Computed values

[PBEsol+D3(BJ)] SC16 gallium arsenide: atomic volume = 20 Å³ per atom [experiment: GaAs (F-43m): volume 22.59 Å³/atom (diffraction)]
[MACE-MPA-0 (machine-learned potential)] Mg5CdS2Se4 in P1: wavenumber of the lowest-lying optical phonon at the Brillouin zone centre (negative if imaginary) = 51.60 cm⁻¹
[r2SCAN meta-GGA] TaRuGe in P-6m2: atomic volume = 15 Å³ per atom
[HSE06 hybrid DFT] Hf3TiN3 in R3m: ΔHf = -1.5 eV atom⁻¹